Computed values

formula  space group  system  theory  remark  result  experiment
La₂AlRuSe₆  P4/mmm  -  DFT-LDA  doubtful  largest spin moment on one atom 0.869 μB  -
RuFeCd2O6  Cmcm  -  PBE+U  -  largest spin moment on one atom 4.180 μB  -
Cu2CoSnS4  Fmm2  +1% biaxial strain in the (001) plane  SCAN  -  largest spin moment on one atom 2.208 μB  -
P₂MnFeO₆  R3m  -  DFT (PBEsol)  -  largest spin moment on one atom 4.074 μB  -
Mn₂P₂O₇  P2₁/c  -  DFT (PBEsol)  not the ground state  largest spin moment on one atom 4.392 μB  -
Mg₃MnSi₂O₈  P2₁/c  -  r2SCAN meta-GGA  -  largest spin moment on one atom 4.550 μB  -
K2MgMnF6  C2/m  -  HSE06 hybrid DFT  -  largest spin moment on one atom 4.288 μB  -
CsNi4F13  I-4  -  PBE+U  -  largest spin moment on one atom 2.220 μB  -
Li6Fe5NiO12  C2/m  -  PBE+U  -  largest spin moment on one atom 4.280 μB  -
double perovskite Ba₂FeMoO₆  -  at p = 4 GPa  HSE06 hybrid DFT  -  largest spin moment on one atom 3.914 μB  Ba2FeMoO6 (Fm-3m): ordered moment 4.1 μB (for Fe, give or take 0.1, at 10 K, by neutron diffraction, on a powder)
spinel MnGa₂O₄  -  -  DFT (PBE)  not the ground state  largest spin moment on one atom 4.488 μB  ordered moment 3.6 μB (cubic, for Mn, 4.2 K)
ZnCr2O4  Fd-3m  +2.4% biaxial strain in the (001) plane  r2SCAN meta-GGA  not the ground state  largest spin moment on one atom 2.453 μB; energy relative to the unstrained cell 9.737 meV/atom; mean in-plane stress, positive in tension 6.202 GPa  -
Fe4NiB2As  I4/mcm  -  DFT (PBE)  -  largest spin moment on one atom 1.660 μB  -
MnFeB₈  P2/m  -  r2SCAN meta-GGA  -  largest spin moment on one atom 0.673 μB  -
RuFeAl₂  P4/mmm  at p = 4 GPa  optB86b-vdW  doubtful  largest spin moment on one atom 0.760 μB  -
LaVSi₃  P6₃/mmc  -  DFT (PBE)  -  largest spin moment on one atom 0.000 μB  -
HfVB2  P63/mmc  -  DFT (PBE)  -  largest spin moment on one atom 0.000 μB  -
Mo₃ReS₄Se₄  P-6m2  under biaxial strain of +1% in the (0001) plane  PBE+D3(BJ)  doubtful  largest spin moment on one atom 0.350 μB  -
LiMnO₂  Fddd  -  DFT-LDA  -  largest spin moment on one atom 3.331 μB  LiMnO2 (Pmmn): ordered moment 3.69 μB (for Mn, 11 K, neutron powder diffraction)
Ti₂NbVO₈  Cm  -  r2SCAN meta-GGA  -  largest spin moment on one atom 1.508 μB  -
Eu₂RuGe₃  P6₃/mmc  -  PBE+U  -  largest spin moment on one atom 6.730 μB  -
MnSe2O6  P21/c  -  PBE+U  -  largest spin moment on one atom 3.120 μB  -
HfCo6Ge6  P6/mmm  -  DFT (PBE)  -  largest spin moment on one atom 0.000 μB  -
RbCaMn₄Sb₄  P4/mmm  -  DFT (PBE)  -  largest spin moment on one atom 3.530 μB  -
LiFePO₄  Pnma  -  DFT-LDA  -  largest spin moment on one atom 3.546 μB  ordered moment 4.09 μB (olivine, orthorhombic, for Fe, quoted from earlier work)
CdCl2-type NiCl₂  -  under biaxial strain of -2% in the (0001) plane  LDA (VWN)  -  largest spin moment on one atom 1.406 μB  unstrained NiCl2 (R-3m): ordered moment 2.11 μB (for Ni)
Mo2MnB2  P4/mbm  -  DFT (PBE)  -  largest spin moment on one atom 2.040 μB  -
Rb₂Mn₃Ge₅O₁₄  P1  -  r2SCAN meta-GGA  -  largest spin moment on one atom 4.510 μB  -
AgFeRhF₆  P4₂nm  -  r2SCAN meta-GGA  -  largest spin moment on one atom 3.730 μB  -
LaNi8Zn3  I41/amd  -  DFT (PBE)  -  largest spin moment on one atom 0.000 μB  -
GdHgAl  P6₃/mmc  in the GdHgPb lattice  DFT (PBE)  -  largest spin moment on one atom 6.888 μB  -
Sr₄FeWO₈  Cmmm  -  PBE+U  -  largest spin moment on one atom 3.730 μB  -